Compound; Space group; System; Method; Result; measured
Nb7Ge; Pm-3; -; r²SCAN; formation energy -0.18 eV/atom; -
PtAu3; C2/m; +2.4% biaxial strain in the (001) plane; GGA-PBEsol; "Fermi velocity averaged over the Fermi surface 7.760 10⁵ m/s; E_strained − E_unstrained 6.400 meV per atom; average in-plane stress (tensile positive) 2.551 GPa"; -
InCl; Cmcm; +1.5% biaxial strain in the (001) plane, other dimensions held; r²SCAN; "mean distance to the closest neighbouring atom 2.814 angstrom; shortest Cl–X distance (X in the first shell) 2.814 angstrom; maximum distance from Cl to its first-shell neighbors 3.172 angstrom"; -
TiSi3C4; P-4m2; -; mBEEF; cell volume per atom 10.9 Å^3/atom; -
Hf2PdAu3; P4mm; -; r²SCAN; intrinsic resistivity at 300 K 20.1 μΩ cm; -
CsLuO2; P63/mmc; -; rMS-RPBEl; cell volume per atom 18.2 Å^3/atom; -
MgGa2SiN4; I-42m; at 6 GPa; r²SCAN+D3(BJ); static relative permittivity 8.6; -
SrCaRh4Sn4; Cmmm; -; r²SCAN; cell volume per atom 22.2 Å^3/atom; -
WSSe; P-6m2; +3.6% shear strain between [1-100] and [0001]; SevenNet-0+D3(BJ) (machine-learned potential); "E_strained − E_unstrained 0.587 meV per atom; τ 0.253 GPa"; -
ZnCrF6; R-3; +2.4% uniaxial strain along [0001], other dimensions held; r²SCAN; minimum optical phonon frequency ω_min at the Γ point (imaginary modes negative) 116.7 cm-1; -
Ag3AsO4; P-43n; -; GGA-PBEsol; cell volume per atom 14.1 Å^3/atom; volume 14.31 Å³/atom (diffraction)
Al6TeSe5; C2/m; -; SevenNet-l3i5 (machine-learned potential); K_0 61 GPa; -